Q: What does PET-MAD-S 1.6 (machine-learned potential) give for Ga3AlAs2P2 (space group P3m1)?
A: The mean atomic volume is 21.6 Å³/atom.

Q: What does DFT-r2SCAN give for BeHgS2 (space group R3m)?
A: The mean atomic volume is 19.7 Å³/atom.

Q: What does GFN1-xTB (tight binding) give for SiGe9 (space group No. 44) (-1.5% equibiaxial strain in (100))?
A: The mean atomic volume is 23.7 Å³/atom.

Q: What does revPBE give for Ga2SbAs (space group C2/m)?
A: The mean atomic volume is 28.5 Å³/atom.

When Co3CdN (Pm-3m) is measured, the volume is 11.34 Å³/atom (diffraction).
Task: estimate the DFT-PBEsol result for Co3CdN (space group No. 221) (collinear AFM, moments changing sign from one (111) plane to the next).
Answer: mean atomic volume 10.7 Å³/atom

Task: estimate the DFT (LDA) result for hexagonal CsMgCl3.
Answer: mean atomic volume 24.9 Å³/atom

Experiment gives InGaO3 (P63/mmc) a volume of 11.42 Å³/atom (diffraction).
Q: What does DFT-PBEsol give for hexagonal InGaO3 (space group P63/mmc)?
A: The mean atomic volume is 11.6 Å³/atom.

Task: estimate the PET-OMat-S (machine-learned potential) result for Ti2Te3 (space group No. 163) (-1.6% [0001] uniaxial strain).
Answer: mean atomic volume 25.5 Å³/atom

Task: estimate the PET-MAD-S 1.6 (machine-learned potential) result for V2S5 (space group No. 10) (at 3 GPa).
Answer: mean atomic volume 20.3 Å³/atom

Q: What does rev-vdW-DF2 give for CaGa2ZrO6 (space group No. 121) (at 5 GPa)?
A: The mean atomic volume is 10.7 Å³/atom.

Q: What does DFT (LDA) give for Sn4SSeTe2 (space group No. 6)?
A: The mean atomic volume is 27.1 Å³/atom.

Q: What does DFT-PBE give for Fe3NiP4 (space group No. 8)?
A: The mean atomic volume is 11.3 Å³/atom.

Task: estimate the PBE+D3(BJ) result for BiSb5Se6 (space group No. 156).
Answer: mean atomic volume 27.2 Å³/atom

Task: estimate the EAM (force field) result for C15b ZrNi5.
Answer: mean atomic volume 12.2 Å³/atom

Task: estimate the rev-vdW-DF2 result for Ge2BiGaSe5 (space group No. 156).
Answer: mean atomic volume 24.4 Å³/atom

Task: estimate the MACE-MPA-0 (machine-learned potential) result for Pb2TiMnO6 (space group No. 123).
Answer: mean atomic volume 12.3 Å³/atom